[r2SCAN meta-GGA] osmium rhodium silicide (Os7RhSi8) in R3: orientationally averaged coefficient of linear thermal expansion αL at 300 K from fully quasiharmonic r²SCAN calculations = 4.2 ppm/°C, degree of cancellation of the positive thermal expansivity contribution by negative-γ phonon modes at T = 300 K (r2SCAN meta-GGA) = 4 %
[DFT (PBEsol)] magnesium tantalum oxide (MgTa7O12) in R3: incompressibility = 153 GPa
[HSE06 hybrid DFT] copper gallium aluminum oxide (Cu2GaAlO4) in R-3m: calculated direct band gap = 3.89 eV, calculated fundamental gap including spin–orbit effects = 2.87 eV [experimental value: CuAl0.5Ga0.5O2 (alloy, R-3m): band gap 2.84 eV (optical absorption)]
[r2SCAN meta-GGA] LaNdO2(O2) in Cm: atomic volume = 15.0 Å3/atom